Computed values

PBE0@PBE predicts that ZnCdSSe [R3m, no. 160] has a calculated lowest direct bandgap of 2.875 eV. When Cd0.5Zn0.5S0.5Se0.5 (wurtzite, P63mc) is measured, the band gap is 2.43 eV (film, 300 K, optical transmission).
PET-OMat-S (machine-learned potential) predicts that a neutral In vacancy (site 3 of 3) in In5Ga2P7 [Cm] (28-atom cell, from the pure elements) has an energy of formation of 3.92 eV.
DFT-LDA gives a sheet of LiC12 [P6/mmm] (2 layers) a work function φ of 3.56 eV.
r2SCAN meta-GGA gives a (001) film of Pt (thickness ≈ 10 Å, Rh substituted for the outermost Pt) a work function φ of 5.13 eV.
r2SCAN meta-GGA predicts that a neutral Ta vacancy (site 1 of 3) in ZrTa2C3 [P2/m] (24-atom cell, from the pure elements) has an energy of formation of 5.20 eV.
PW91 predicts that a MnP-type NiSi(010) slab [Pnma, no. 62] (d_slab = 10.2 Å) (remark: doubtful: it includes the strain energy of another functional's geometry) has a γ_surf of 1.80 J/m2.
PBEsol+D3(BJ) gives an AlGaAsSb(11-20) slab [R3m, no. 160] (d_slab = 6.3 Å) (remark: doubtful: it includes the strain energy of another functional's geometry) a γ_surf of 0.89 J/m2.
RPBE gives a neutral vacant In site in Al₃InO₆ [R3, no. 146] (40-site supercell) a calculated widest gap in the density of states around E_F of 3.771 eV and a calculated energy gap between occupied and unoccupied states of 0.025 eV.
HSE06@PBE predicts that trirutile Ta₂MgO₆ has a calculated lowest direct bandgap of 4.844 eV. As measured, it has a band gap of 4.28 eV (absorption edge in optical transmission).
DFT (PBEsol) gives a Ge substitutional on Al (site 2 of 3) in AlGaAs₂ [P3m1, no. 156] (with 8.33% germanium) (remark: doubtful: the moment doesn't fit the electron count, so bands are partly filled on this k-mesh) a total spin moment m_s of the cell of 0.711 μ_B and a maximum local spin moment of 0.069 μ_B.
DFT (PBEsol) gives Hg substituting for In in Hf2InC MAX phase [P63/mmc] (1 in 8) an electronic DOS in a window of about ±0.4 eV centered on the Fermi energy of 0.309 states/eV per atom.
DFT (PBEsol) predicts that a Te substitutional on P (site 1 of 4) in Ga₃InP₄ [R3m, no. 160] (1 out of 16) (remark: doubtful) has a substitutional energy of 1.30 eV.
DFT (PBE) gives a sheet of Sn₂Ge₂S₄TeSe₃ an electronic DOS in a window of about ±0.4 eV centered on the Fermi energy of 0.167 states/eV per atom and a ΔE_mix vs. isostructural 2D SnGeS₂Se₂ and 2D SnGeS₂Te₂ of -2.136 meV/atom.
DFT (PBEsol) gives the (10-10) surface of Hf2CN [P-3m1] (5.5 Å film) a γ_surf of 2.70 J/m2.
DFT (PBE) gives delafossite NiAgO₂ [R-3m, no. 166] a lattice constant a of 2.961 Å and a lattice parameter c of 18.49 Å. In the lab, NiAgO2 (R-3m) shows a = 2.939, c = 18.37 Å (diffraction).
DFT (PBE) gives PbAs₂O₆ [P-31m, no. 162] a Voigt–Reuss–Hill shear modulus of 54.49 GPa, a Hill Young's modulus E_H of 140.7 GPa, a stiffness matrix element C11 of 251.9 GPa, a stiffness matrix element C12 of 101.0 GPa, a stiffness matrix element C13 of 57.21 GPa and a stiffness matrix element C33 of 138.4 GPa.
PBE0@PBE gives a sheet of PbMgO₂ [P4mm, no. 99] (1 ML) a calculated lowest direct bandgap of 3.834 eV.
DFT (PBEsol) gives sinoite (Si₂N₂O) a mean atomic volume of 12.0 Å³/atom. When it is measured, the volume is 11.70 Å³/atom (diffraction).
HSE06@PBE gives a sheet of MgCdI3Cl a calculated energy band gap of 3.05 eV.
DFT (PBE) predicts that a Nb₂TaC₃(001) slab [I4/mmm, no. 139] (d_slab = 13.5 Å) has an average nearest-neighbor distance of 2.181 Å, a geometric slab thickness excluding atomic radii of 11.27 Å and a smallest interatomic separation of 2.080 Å.
DFT (PBE) gives Nb₂Ta₂Sr₂Ba₃O₁₅ [P3m1, no. 156] a directionally averaged hole effective mass (harmonic mean) of 1.473 mₑ.
WC predicts that the (010) surface of WMo [Cmmm] (8.9 Å film) has a calculated energy band gap of 0.00 eV.
DFT (PBE) predicts that A15 Nb₃Sb has an electronic DOS in a window of about ±0.4 eV centered on the Fermi energy of 0.609 states/eV per atom, a Voigt–Reuss–Hill shear modulus of 82.48 GPa, a Hill Young's modulus E_H of 213.4 GPa, a stiffness matrix element C11 of 312.6 GPa, a stiffness matrix element C12 of 102.1 GPa and a stiffness matrix element C44 of 70.01 GPa.
rigid-ion Morse (force field) predicts that SnGeSi6O16 [C2] has a Voigt–Reuss–Hill shear modulus of 26.45 GPa, a Hill Young's modulus E_H of 38.41 GPa, a highest phonon frequency at q = 0 for the cell used in the calculation of 1069 cm^-1, an enthalpy of mixing ΔH_mix from the C2 end members GeSi₃O₈ and SnSi₃O₈ of 2.069 meV/atom, a Hill-averaged Poisson ratio of -0.274 and a polycrystalline longitudinal elastic wave velocity v_l of 3.893 km/s.